Formula & Symmetry & Case & Theory & Remark & Result & expt. \\
\hline
Ta$_2$Si$_3$C$_5$ & R3m, no. 160 & - & MACE-MPA-0 (machine-learned potential) & - & atomic volume 12 Å³/atom & - \\
Li2MnO2F & Cc & +2% biaxial strain in the (001) plane, other dimensions held & r2SCAN & - & magnetic moment 0.7 μ_B/atom & - \\
In$_2$Al$_2$P$_3$As & R3m, no. 160 & - & PBEsol & - & atomic volume 23 Å³/atom & - \\
TiW$_2$Ge$_3$Si$_3$ & Cm, no. 8 & - & PBEsol & - & volumetric mass density 9.260 g/cm^3; ⟨d$_{NN}$⟩ 2.618 angstrom; unit-cell parameter a 12.68 angstrom; cell parameter along the b axis 3.259 angstrom; length of lattice vector c 8.090 angstrom; conventional unit cell angle β 129.6 ° & - \\
Ga$_2$Al$_2$P$_3$As & Pm, no. 6 & - & PBEsol & - & electron effective mass 0.35 m_0 & - \\
ZnSiN$_2$ & P3m1, no. 156 & at 6 GPa & LDA & - & atomic volume 10 Å³/atom & - \\
face-centered cubic Pt & - & - & MS2 & - & theoretical band gap 0.0 eV & band gap = 0 eV (a metal, no gap) \\
rutile SnO$_2$ & - & - & PBEsol & - & electron effective mass 0.18 m_0 & electron mass = 0.3 m_e (density-of-states) \\
Ga$_5$B$_2$N$_7$ & R3m, no. 160 & - & LDA & - & theoretical smallest valence-to-conduction band gap at the same k-point 2.505 eV & - \\
beta′-AgZn & - & -2% biaxial strain in the (001) plane & PBE & - & atomic volume 16 Å³/atom & unstrained AgZn (Pm-3m): volume = 15.72 Å³/atom (diffraction) \\
Pt-Fe-Ni compound PtFeNi$_6$ & Fm$\bar{3}$m, no. 225 & - & PET-OMat-S (machine-learned potential) & - & E$_{form}$ -0.1 eV atom⁻¹ & - \\
ordered PbS$_{0.5}$Te$_{0.5}$ & R$\bar{3}$m, no. 166 & - & PET-OMAD-S (machine-learned potential) & - & atomic volume 29 Å³/atom & - \\
A15 Mo$_3$Ga & - & - & PET-OMAD-S (machine-learned potential) & - & atomic volume 15 Å³/atom & volume = 15.06 Å³/atom (40 K, diffraction) \\
TiTaSi4 & Pm & - & PBE & doubtful: it includes the strain energy of another functional's geometry & energy difference ΔE with respect to the P21/m arrangement having 67% dissimilar-atom pairs -0.037 meV per atom & - \\
ordered Hf$_{0.375}$Zr$_{0.625}$N & P$\bar{6}$m2, no. 187 & P-6m2 order with 38% unlike pairs & PBEsol & - & N(E) within ~0.4 eV of E$_F$ 0.255 states/eV per atom & - \\
ordered In$_{0.5}$Al$_{0.5}$Bi & R$\bar{3}$m, no. 166 & - & PBE & - & volumetric mass density 7.951 g/cm^3; ⟨d$_{NN}$⟩ 3.020 angstrom; unit-cell parameter a 4.265 angstrom; length of lattice vector c 22.26 angstrom; mean Bi-site bond distance (CN = 6) 3.089 angstrom & - \\
W$_2$Mo$_2$S$_3$Se$_5$ & Pm, no. 6 & -2.4% biaxial strain in the (001) plane & PBE+D3(BJ) & - & atomic volume 18 Å³/atom & - \\
LaLuAl2O6 & I-42m & -1.5% biaxial strain in the (001) plane & PET-OMat-S (machine-learned potential) & - & atomic volume 10 Å³/atom & - \\
Sb2CO5 & Imm2 & at 4.5 GPa & SevenNet-0+D3(BJ) (machine-learned potential) & - & atomic volume 12 Å³/atom & - \\
rock-salt TiN & Fm-3m & -1.5% biaxial strain in the (110) plane & PBE & - & atomic volume 9 Å³/atom & unstrained TiN (Fm-3m): volume = 9.51 Å³/atom (diffraction) \\
iron nickel boride (FeNiB$_2$) & I$\bar{4}$m2, no. 119 & +2.4% biaxial strain in the (100) plane & PET-OMat-S (machine-learned potential) & - & E$_{strained}$ − E$_{unstrained}$ 11.55 meV per atom; direction-averaged in-plane stress σ$_{ip}$ (positive for tension) 9.370 GPa & - \\
NbSi4CGe4 & R3m & - & MS2 & - & N(E) within ~0.2 eV of E$_F$ 0.377 states/eV per atom & - \\
Heusler TiCo$_2$Mn & - & - & rSCAN & doubtful & magnetic moment 1.3 μ_B/atom & - \\
europium vanadium selenide (EuVSe$_4$) & I4$_1$/amd, no. 141 & - & PBEsol & - & atomic volume 28 Å³/atom & - \\
ordered Si$_{0.5}$Ge$_{0.5}$ & Cm, no. 8 & -1.5% uniaxial strain along [100] & Tersoff (force field) & - & atomic volume 21 Å³/atom & - \\
YLaCl6 & P-6 & +2% biaxial strain in the (0001) plane & PBE & - & atomic volume 26 Å³/atom & - \\
Be-V compound Be$_{12}$V & I4/mmm, no. 139 & -0.5% biaxial strain in the (001) plane & PBEsol & - & N(E) within ~0.4 eV of E$_F$ 0.231 states/eV per atom; spin polarization near the Fermi level -1.54 %; maximum local spin moment 0.262 Bohr magnetons; E$_{strained}$ − E$_{unstrained}$ 0.518 meV per atom; direction-averaged in-plane stress σ$_{ip}$ (positive for tension) -1.711 GPa & - \\
Ba$_3$ZrRuSnO$_9$ & Amm2, no. 38 & - & SevenNet-l3i5 (machine-learned potential) & - & lowest zone-center optical phonon frequency (negative if imaginary) -98.70 1/cm & - \\
Fe-Co-Ni compound Fe$_2$Co$_3$Ni$_3$ & R$\bar{3}$m, no. 166 & - & PBEsol & - & atomic volume 11 Å³/atom & - \\
platinum palladium silicide (PtPdSi$_2$) & Pmn2$_1$, no. 31 & at 3 GPa & r2SCAN & - & N(E) within ~0.2 eV of E$_F$ 0.220 states/eV per atom & - \\
yttrium aluminum oxide (YAlO$_3$) & Imma, no. 74 & +0.75% uniaxial strain along [001] & PBEsol & - & harmonic mean of the directional hole effective masses 0.972 m_0; E$_{strained}$ − E$_{unstrained}$ 0.596 meV per atom; uniaxial tensile stress (negative in compression) 2.751 GPa & - \\
gold gallium telluride (AuGaTe$_2$) & P$\bar{6}$m2, no. 187 & - & r2SCAN+rVV10 & - & theoretical band gap 0.0 eV & - \\